Simulation summary

formula & symmetry & case & observed & functional & remark & result \\
\hline
Ca8Rh & Fm-3m, No. 225 & - & - & PBEsol & - & vL (polycrystal) 3.857 km s⁻¹; transverse acoustic velocity vT in polycrystalline form 2.049 km s⁻¹; Debye characteristic temperature from elastic data 204.4 K \\
orthorhombic SnS & Pnma, No. 62 & (001) plane strained biaxially by -0.8% & unstrained SnS (Pnma): band gap 1.06 eV (single crystal, XPS and inverse photoemission) & r²SCAN & - & theoretical E_gap 1.12 eV \\
CrAu3 & I4/mmm, No. 139 & - & - & WC & - & density of states within about 0.4 eV of the Fermi energy 0.330 states/eV per atom; highest spin moment of any atom 3.549 Bohr magnetons \\
CoNi3Fe2 & P3m1, No. 156 & - & - & PBEsol & - & formation energy from the elements 0.03 eV atom⁻¹ \\
HgGa2Te2Se2 & P1, No. 1 & - & - & MVS & - & electron effective mass 0.19 m0 \\
In5GaSe8 & I-4, No. 82 & - & - & r²SCAN & - & theoretical E_gap 0.00 eV \\
FeSnAl & I4mm, No. 107 & - & - & RPA@PBEsol & doubtful: it includes the strain energy of another functional's geometry & formation energy from the elements 0.02 eV atom⁻¹ \\
Ba2VO3H & Immm, No. 71 & - & - & BEEF-vdW & - & highest spin moment of any atom 1.663 Bohr magnetons \\
TiMnIrPd & P4_2/mmc, No. 131 & - & - & r2SCAN+rVV10 & - & formation energy from the elements -0.66 eV atom⁻¹ \\
Y6NiGe2 & P-62m, No. 189 & (10-10) plane strained biaxially by +1% & - & PBEsol & - & density of states within about 0.2 eV of the Fermi energy 1.389 states/eV per atom; total energy per atom referenced to zero strain 1.251 meV atom⁻¹; mean in-plane stress (negative in compression) 0.838 GPa \\
ZnGeO3 & Amm2, No. 38 & - & - & SOGGA & - & formation energy from the elements -1.56 eV atom⁻¹ \\
TaPb2 & P6_222, No. 180 & - & - & r²SCAN & - & density of states within about 0.2 eV of the Fermi energy 0.466 states/eV per atom \\